Computed values

rhombohedral Ca2Pd9Zn8 in R-3m; DFT (r2SCAN); theoretical density: 8.21 g/cm³; energy relative to competing phases: 73 meV atom⁻¹; cohesive energy Ec: 3.33 eV/atom; DOS(EF): 0.26 per eV per atom
monoclinic PdAuF5 in Cm; DFT (r2SCAN); largest atomic magnetic moment: 1.07 μB; Js: 0.00 T; absolute DOS spin polarization at EF: 81 %; FM stabilisation energy against the most favourable competing order: -29 meV per magnetic atom
orthorhombic BaSiN2 in I222; hybrid DFT (HSE06); magnetic moment per atom: 0.0 μB/atom
orthorhombic ScIrAs in Pnma; DFT (r2SCAN); shear modulus: 62 GPa; Young's modulus E: 165 GPa
Cu5Fe3Se6Cl2 in I-43m; DFT (r2SCAN); largest atomic magnetic moment: 3.41 μB; Js: 0.00 T; FM stabilisation energy against the most favourable competing order: -364 meV per magnetic atom
CoRh(BO3)2 in R-3, no spin; r2SCAN+U; theoretical density: 5.52 g/cm³
hexagonal KAu2Zn3 in P6/mmm; DFT (r2SCAN); volume: 20 Å3/atom
monoclinic Na2CoO3 in Cc; DFT (r2SCAN); E_form: -1.4 eV/atom
rhombohedral AuTaN2 in R-3m; r2SCAN+rVV10; theoretical density: 12.73 g/cm³; energy relative to competing phases: 249 meV atom⁻¹; cohesive energy Ec: 6.07 eV/atom
tetragonal Y2Be2SiO7 in P-421m; G0W0 from r2SCAN; offset of the lowest direct bandgap above the fundamental bandgap in one-shot GW before excitonic corrections: 0.03 eV
orthorhombic Sc2Rh3Ir3B in Fmm2, no spin; DFT (r2SCAN); shear modulus: 120 GPa; Young's modulus E: 308 GPa
cubic Ni2MnSi in Fm-3m; DFT (r2SCAN); theoretical density: 7.33 g/cm³; cohesive energy Ec: 4.74 eV/atom; DOS(EF): 0.50 per eV per atom
defect chalcopyrite CdGa2S4 in I-4; an optimally tuned hybrid with spin-orbit coupling; computed band gap: 3.9 eV [experiment: band gap = 3.44 eV (single crystal, photoelectric measurements)]
monoclinic NaHP2O6 in Cc; PET-MAD, harmonic (on a structure that the potential relaxed and DFT didn't); lowest Γ-point optical phonon frequency from a machine-learned potential (negative if imaginary): -396 1/cm; ML-potential frequency of the top Gamma-point phonon excluding the LO shift: 1616 1/cm; lowest phonon frequency at cell-doubling wavevectors from a machine-learning potential (negative if imaginary): -441 1/cm; imaginary soft-mode frequency from an ML potential (most negative value, 0 if none): -441 1/cm; phonon ω_max (MLIP): 1659 1/cm
tetragonal BeCO3 in P4122; PBE0; E_form: -2.0 eV/atom [experiment: BeCO3 (phase not stated): formation enthalpy = -1025.1 kJ/mol (298.15 K)]
CuSeO4 in P4/n; DFT (r2SCAN); volume: 15 Å3/atom
Cs2CuHgO3 in Imma; DFT (r2SCAN); volume: 26 Å3/atom
orthorhombic CoIrS3 in Pna21; r2SCAN+rVV10; computed band gap: 0.3 eV
tetragonal BaCu2P2 in I4/mmm; DFT (r2SCAN); theoretical density: 6.03 g/cm³; energy relative to competing phases: 77 meV atom⁻¹; cohesive energy Ec: 3.90 eV/atom; DOS(EF): 0.13 per eV per atom
rhombohedral LiAlB2 in R3m; DFT (r2SCAN); magnetic moment per atom: 0.0 μB/atom
monoclinic NpAsS in P21/m; DFT (r2SCAN); E_form: -1.6 eV/atom
NdTaO4 in P21/c; r2SCAN+rVV10 (remark: 4f levels left out); computed lowest direct bandgap: 4.25 eV
rhombohedral Cs2Ta4O11 in R-3m; DFT (r2SCAN); theoretical density: 5.63 g/cm³; energy relative to competing phases: 122 meV atom⁻¹; cohesive energy Ec: 6.67 eV/atom
monoclinic RbP2N3S in P21; r2SCAN+rVV10; volume: 17 Å3/atom
orthorhombic Sr2Pd2Al in Fdd2; DFT (r2SCAN); K0: 54 GPa
Po3O4Te2 in R-3m; hybrid DFT (HSE06); computed lowest direct bandgap: 1.91 eV
tetragonal K2Cu2TiS4 in P42/mcm; HSEsol; magnetic moment per atom: 0.0 μB/atom
trigonal MgAl3GeS5 in P-3m1; hybrid DFT (HSE06); computed lowest direct bandgap: 1.11 eV
orthorhombic LuFeO3; r2SCANh; largest atomic magnetic moment: 3.93 μB; Js: 0.00 T; FM stabilisation energy against the most favourable competing order: -210 meV per magnetic atom [experiment: saturation magnetisation = 0.0119 T (orthorhombically distorted perovskite); LuFeO3 (P63cm): ordered moment = 2.84 μB (for Fe, at 6 K, by neutron diffraction, on a bulk sol-gel sample)]
cubic Cs2TlGaH6 in Fm-3m; hybrid DFT (HSE06); computed lowest direct bandgap: 2.06 eV
Mg2NCl in P63/mmc; hybrid DFT (HSE06); computed lowest direct bandgap: 3.65 eV
Sc4Rh7Si6 in Im-3m; DFT-PBE; volume: 15 Å3/atom